When a Bi4Sb3Te(1 0 0) slab (Pm) is calculated with RPBE, the E_surf is 0.07 J/m2.

When Zr4CuO2 (P6_3/mmc) is calculated with r²SCAN, the shear elastic modulus is 67 GPa and the E is 177 GPa.

We ran r²SCAN+rVV10 on the (010) surface of Sc5As4Se (Immm) and found that its E_surf is 0.86 J/m2.

When a Zr5Pb3Ge(10-10) slab (P6_3/mcm) is calculated with the study of adsorption in HSE06 (starting from r²SCAN's structures), the HSE06-calculated hydrogen adsorption energy ΔE_H is -1.08 eV, the HSE06-calculated sulfur adsorption energy ΔE_S is -3.13 eV and the hydrogen adsorption energy minus sulfur adsorption energy with the HSE06 hybrid functional is 2.05 eV.

When CrB-type niobium monoboride is calculated with r²SCAN, the incompressibility is 273 GPa.

We ran PBEsol on TiCrC2 (P6_3/mmc) and found that its net spin moment is 0.00 μB per atom.

We ran the study of adsorption in HSE06 (starting from r²SCAN's structures) on a barium gallate(0 0 1) slab (P2_1) and found that its HSE06-calculated fluorine adsorption energy ΔE_F is 0.04 eV.

We ran r²SCAN on Sr2ZnGe2O7 melilite and found that its incompressibility is 87 GPa.

When LuTaO4 (phase not stated) is measured, the density is 9.75 g/cm³. When LuTaO4 (P2/c) is calculated with HSE06, the theoretical Eg^dir is 6.16 eV, the theoretical Eg^SOC is 6.02 eV, the theoretical density is 9.39 g/cm3 and the signed distance to the hull of all other phases (positive above) is -60 meV atom⁻¹.

We ran r²SCAN+rVV10 on Sc3Sb2S (P-3m1) and found that its theoretical density is 5.07 g/cm3, its signed distance to the hull of all other phases (positive above) is 59 meV atom⁻¹, its cohesive energy is 4.97 eV atom⁻¹ and its N(EF) is 0.31 per eV per atom.

We ran r²SCAN on the (110) surface of In4PbBi4 (I4/m) (remark: on (110), C nearest to Bi, O to In) and found that its r2SCAN energy of CO2 fragments coadsorbed on neighboring sites is 0.95 eV.

When LaGaOS2 (Pbcm) is calculated with r²SCAN, the electronic dielectric permittivity εel (r2SCAN meta-GGA) is 6.25.

We ran an estimate of Ce³⁺'s light (PBEsol ΔSCF and a learned potential's force constants) on SrY2F8 (C2/m) and found that its estimated Stokes shift for trivalent cerium is 0.16 eV and its estimated PL linewidth of each Ce(III) doublet component at T = 300 K is 162 meV.

When Sn2Nb2O7 (Fd-3m) is measured, the band gap is 2.3 eV (powder, diffuse reflectance absorption edge). When Sn2Nb2O7 (Cmc2_1) is calculated with HSE06, the theoretical Eg^dir is 2.75 eV, the theoretical Eg^SOC is 2.39 eV, the theoretical density is 5.72 g/cm3 and the signed distance to the hull of all other phases (positive above) is 87 meV atom⁻¹.

When Sr3GaGe3 (Imm2) is calculated with r²SCAN+rVV10, the mean surface energy of the equilibrium morphology is 0.66 J/m2, the fractional area of the dominant set of symmetry-equivalent faces on the Wulff polyhedron is 63 %, the flatness of the Wulff polyhedron is 1.2, the equilibrium crystal shape (ECS) elongation is 1.17, the ECS sphericity is 0.88 and the E_form (5 nm NP) is -0.532 eV atom⁻¹.

Experimentally, Li3BS3 (Pnma) has a volume of 18.05 Å³/atom (293 K, diffraction). We ran r²SCAN on lithium orthothioborate (Pnma) and found that its atomic volume is 18.1 Å³/atom.

When a Cu5Sn2Te7(1 0 2) slab (C2) (slab: large) is calculated with RPBE, the E_ads of OOH (RPBE) is 3.401 eV.

When barium digermanate (Cmce) is calculated with HSE06, the theoretical Eg^dir is 3.96 eV, the theoretical Eg^SOC is 3.96 eV, the theoretical density is 6.12 g/cm3 and the signed distance to the hull of all other phases (positive above) is 59 meV atom⁻¹.

We ran r²SCAN on CuMg2AlS4 (I-42m) and found that its depth of the in-gap state of the self-trapped hole is 0.40 eV and its hole self-trapping energy is 0.17 eV.

When LiYSc2Te4 (I4/mmm) is calculated with r²SCAN+rVV10, the incompressibility is 58 GPa.

We ran r²SCAN on Y15CrAu16 (Fm-3m) (remark: the magnetic order is undecided) and found that its net spin moment is 0.12 μB per atom.

When neutral V_S in Ag2MgSiSe3S (Cm) is calculated with r²SCAN, the change in total cell magnetization due to one vacancy is 0.00 μB.

When Y(SH)2Cl (P2_1/m) is calculated with a fit to the RPA's screening (on r²SCAN's bands), the screening wavenumber is 1.27 Å⁻¹.

When a rubidium trimolybdate(2 2 1) slab (C2/c) is calculated with r²SCAN (remark: perhaps lowered by a distortion), the E_surf is 0.25 J/m2.